Calculated properties

crystal  space group  theory  volume [Å3/atom]  expt.
AgAlS2  C2/c  r²SCAN  21.0  AgAlS2 (P3m1): volume 18.14 Å³/atom (diffraction)